r²SCAN run on AlBNAs (Cm, #8) finished: density of states N(E) averaged over approximately EF ± 0.2 eV = 0.119 states/eV per atom
r²SCAN run on Pd4In (P-6m2, #187) finished: density of states N(E) averaged over approximately EF ± 0.2 eV = 1.074 states/eV per atom
r²SCAN+SOC run on Pb2CGe (R3m, #160) finished: density of states N(E) averaged over approximately EF ± 0.2 eV = 0.195 states/eV per atom
r²SCAN run on MoVN2 (P4/mmm, #123) finished: density of states N(E) averaged over approximately EF ± 0.2 eV = 0.741 states/eV per atom, average Fermi velocity = 4.221 10⁵ m/s
WC run on NbMoAl6 (Cmmm, #65) finished: density of states N(E) averaged over approximately EF ± 0.2 eV = 0.399 states/eV per atom
PBE+D3(BJ) run on silver gallate (P3m1, #156) (remark: doubtful) finished: density of states N(E) averaged over approximately EF ± 0.2 eV = 0.140 states/eV per atom
revTPSS run on Sb2TiAlO6 (Pmm2, #25) finished: density of states N(E) averaged over approximately EF ± 0.2 eV = 0.166 states/eV per atom, DOS spin polarization near EF = 63.03 %, maximum local spin moment = 0.568 μ_B
GGA-PBE run on diiron trisulfide (R-3c, #167), +3% uniaxial deformation along [0001] (remark: doubtful) finished: density of states N(E) averaged over approximately EF ± 0.2 eV = 0.679 states/eV per atom
GGA-PBE run on LaBiFe2O6 (R32, #155), ferromagnetic order finished: density of states N(E) averaged over approximately EF ± 0.2 eV = 0.516 states/eV per atom, DOS spin polarization near EF = -50.68 %, maximum local spin moment = 2.904 μ_B
GGA-PBE run on Ti3Ni3Al2 (Pm, #6) finished: density of states N(E) averaged over approximately EF ± 0.2 eV = 0.883 states/eV per atom
GGA-PBE run on W2O3S3 (Cmm2), at 4 GPa (remark: doubtful) finished: density of states N(E) averaged over approximately EF ± 0.2 eV = 0.125 states/eV per atom
GGA-PBEsol run on Na2VMoO4 (C2/m, #12), biaxially strained by +3% in the (010) plane, cell otherwise fixed (remark: doubtful) finished: density of states N(E) averaged over approximately EF ± 0.2 eV = 0.392 states/eV per atom, DOS spin polarization near EF = 1.17 %, maximum local spin moment = 1.477 μ_B, strain energy per atom = 16.18 meV/atom, average in-plane stress (tensile positive) = 8.253 GPa
GGA-PBEsol run on LiPt6Zn (P4/mmm, #123) finished: density of states N(E) averaged over approximately EF ± 0.2 eV = 0.689 states/eV per atom
WC run on Pt2Ni2GeSi3 (Pm) finished: density of states N(E) averaged over approximately EF ± 0.2 eV = 0.261 states/eV per atom
LDA run on silicon(IV) selenide (P42/mnm, #136) finished: density of states N(E) averaged over approximately EF ± 0.2 eV = 0.235 states/eV per atom
LDA run on NbW (Cmmm, #65) finished: density of states N(E) averaged over approximately EF ± 0.2 eV = 0.567 states/eV per atom, average Fermi velocity = 8.203 10⁵ m/s, Hill shear modulus = 92.61 GPa, E_Hill = 249.3 GPa
PBE+D3(BJ) run on MgGePAs (R3m, #160) finished: density of states N(E) averaged over approximately EF ± 0.2 eV = 0.341 states/eV per atom
r²SCAN run on B2 MgAu (Pm-3m) finished: density of states N(E) averaged over approximately EF ± 0.2 eV = 0.260 states/eV per atom, average Fermi velocity = 13.63 10⁵ m/s
AM05 run on LiCoAs (P4/nmm, #129) finished: density of states N(E) averaged over approximately EF ± 0.2 eV = 0.795 states/eV per atom
BLYP run on MgCu4Sn (F-43m), +1.5% uniaxial strain along [110] (remark: doubtful) finished: density of states N(E) averaged over approximately EF ± 0.2 eV = 0.145 states/eV per atom
LDA+SOC run on Ga4C (P-43m, #215), at a pressure of 2 GPa finished: density of states N(E) averaged over approximately EF ± 0.2 eV = 0.313 states/eV per atom
GGA-PBEsol run on CaCu5-type YCo5 finished: density of states N(E) averaged over approximately EF ± 0.2 eV = 1.512 states/eV per atom, DOS spin polarization near EF = -78.37 %, maximum local spin moment = 1.567 μ_B; vs experiment: ordered moment = 1.48 μB (for Co, 290 K, neutron powder diffraction)
WC run on gold dioxide (P42/mnm, #136) finished: density of states N(E) averaged over approximately EF ± 0.2 eV = 0.337 states/eV per atom
GGA-PBE run on hcp cobalt metal (P63/mmc, #194) finished: density of states N(E) averaged over approximately EF ± 0.2 eV = 0.829 states/eV per atom, average Fermi velocity = 3.813 10⁵ m/s, DOS spin polarization near EF = -61.46 %, maximum local spin moment = 1.646 μ_B; vs experiment: ordered moment = 1.72 μB (for Co, 0 K, neutron diffraction)